{"formula": "NbWMo", "sg": "P3m1", "xc": "DFT (r2SCAN)", "mean density of states in a window of roughly ±0.2 eV centred on EF [states/eV per atom]": 0.465, "average band velocity magnitude at EF [10⁵ m/s]": 7.797, "intraband plasma frequency ωp (isotropic average) [eV]": 7.608, "unscreened plasma energy in the basal plane [eV]": 7.573, "c-axis unscreened plasma energy [eV]": 7.679, "direction-averaged ρλ [10⁻¹⁶ Ω m²]": 7.964}
{"formula": "Li₂KCsO₂", "sg": "Cm", "case": "constrained to the CsKIn₂O₂ lattice", "xc": "hybrid DFT (HSE06)", "calculated min. direct gap [eV]": 2.228}
{"formula": "Al₃ScInN₅", "sg": "R3m", "case": "+1.2% [0001] uniaxial strain", "xc": "DFT-LDA", "total energy per atom referenced to zero strain [meV atom⁻¹]": 1.751, "uniaxial stress σ (positive in tension) [GPa]": 3.949}
{"formula": "tantalum pentoxide", "sg": "C2/m", "xc": "HISS+SOC", "remark": "doubtful: a label or description may not fit the structure that was computed", "calculated Eg [eV]": 5.50, "lab value": "Ta2O5 (Amm2): band gap 4.0 eV (powder, diffuse reflectance)"}
{"formula": "Pb₂Pt₂Al₄CaSr", "sg": "Amm2", "xc": "HISS", "longitudinal wave speed cL in a polycrystal [km/s]": 3.967, "aggregate shear-wave velocity VS [km/s]": 2.144, "elastic Debye temperature θD [K]": 253.7}
{"formula": "scandium tantalate", "sg": "C2/m", "xc": "DFT (r2SCAN)", "remark": "without LO-TO splitting", "maximum zone-center phonon frequency (no LO-TO splitting) [1/cm]": 875}
{"formula": "AgAsO₂", "sg": "P2₁/m", "xc": "DFT (PBEsol)", "calculated Eg [eV]": 1.63}
{"formula": "Ba₆STeSe₄", "sg": "C2/m", "xc": "DFT (r2SCAN)", "unit cell dimension a [Å]": 8.184, "cell length b [Å]": 14.18, "c [Å]": 8.174, "crystal density [g/cc]": 4.823, "average nearest-neighbor distance ⟨dNN⟩ [Å]": 3.277, "β angle of the conventional unit cell [°]": 109.4}
{"formula": "AlInCu₂TeSe₃", "sg": "P1", "xc": "DFT (PBEsol)", "wavenumber of the lowest-lying optical phonon at the Brillouin zone centre (negative if imaginary) [1/cm]": 56.15}
{"formula": "TaAlSrBaO₆", "sg": "F-43m", "xc": "B3LYP", "remark": "doubtful: it includes the strain energy of another functional's geometry", "mixing energy relative to Sr₂AlTaO₆ and Ba₂AlTaO₆ in the Fm-3m structure [meV atom⁻¹]": 8.217}
{"formula": "Sn3SiCGe3", "sg": "Amm2", "xc": "DFT (r2SCAN)", "remark": "doubtful: the cell and its end members may not have kept one structure", "mixing energy relative to Si₄CGe₃ and Sn₄CGe₃ in the Amm2 structure [meV atom⁻¹]": 23.80}
{"formula": "Ti₆O", "sg": "P-31m", "case": "-1% [11-20] uniaxial strain", "xc": "DFT (PBEsol)", "mean density of states in a window of roughly ±0.2 eV centred on EF [states/eV per atom]": 0.757, "total energy per atom referenced to zero strain [meV atom⁻¹]": 0.759, "uniaxial stress σ (positive in tension) [GPa]": -1.564}
{"formula": "Ga₂PBi", "sg": "I-42d", "xc": "PBEsol+D3(BJ)", "heat of formation [eV per atom]": -0.09}
{"formula": "K₄RbCsTe₂H₂", "sg": "I4/mmm", "xc": "hybrid DFT (HSE06)", "calculated Eg [eV]": 3.22}
{"formula": "AlCd₂LiSe₄", "sg": "I-42m", "xc": "hybrid DFT (HSE06)", "wavenumber of the lowest-lying optical phonon at the Brillouin zone centre (negative if imaginary) [1/cm]": 56.71}
{"formula": "Ru₂TiMg", "sg": "P4/mmm", "xc": "hybrid DFT (HSE06)", "mean density of states in a window of roughly ±0.2 eV centred on EF [states/eV per atom]": 0.594, "average band velocity magnitude at EF [10⁵ m/s]": 5.607}
{"formula": "Bi₂Ni₂LaBa", "sg": "P-3m1", "xc": "SevenNet-0 (machine-learned potential)", "heat of formation [eV per atom]": -0.59}
{"formula": "Pb₄Sr₂Sb₃As", "sg": "Cm", "xc": "DFT (r2SCAN)", "wavenumber of the lowest-lying optical phonon at the Brillouin zone centre (negative if imaginary) [1/cm]": 34.31}
{"formula": "AgRh₂Ge", "sg": "P4/mmm", "xc": "hybrid DFT (HSE06)", "mean density of states in a window of roughly ±0.2 eV centred on EF [states/eV per atom]": 0.398, "average band velocity magnitude at EF [10⁵ m/s]": 3.814}
{"formula": "In₂GaZnAu₄Ba₂", "sg": "C222", "case": "(001) biaxial strain, ε = +2%", "xc": "DFT (PBEsol)", "remark": "without LO-TO splitting", "maximum zone-center phonon frequency (no LO-TO splitting) [1/cm]": 156}
{"formula": "TiNi martensite", "case": "applied [100]–[010] shear of +3.6%", "xc": "hybrid DFT (HSE06)", "remark": "without LO-TO splitting", "maximum zone-center phonon frequency (no LO-TO splitting) [1/cm]": 259}
{"formula": "CV2", "sg": "P-3m1", "case": "+1.2% uniaxial strain along [11-20]", "xc": "HISS", "remark": "doubtful: the cells may differ in a second way, such as a distortion that only some of them made, so their differences needn't come from the stated change", "wavenumber of the lowest-lying optical phonon at the Brillouin zone centre (negative if imaginary) [1/cm]": 260.6}
{"formula": "ordered Cd₀.₂₅Zn₀.₇₅S", "sg": "P-4m2", "xc": "Stillinger-Weber (force field)", "wavenumber of the lowest-lying optical phonon at the Brillouin zone centre (negative if imaginary) [1/cm]": 69.25}
{"formula": "AlZn₃", "sg": "P-1", "xc": "hybrid DFT (HSE06)", "calculated Eg [eV]": 0.00}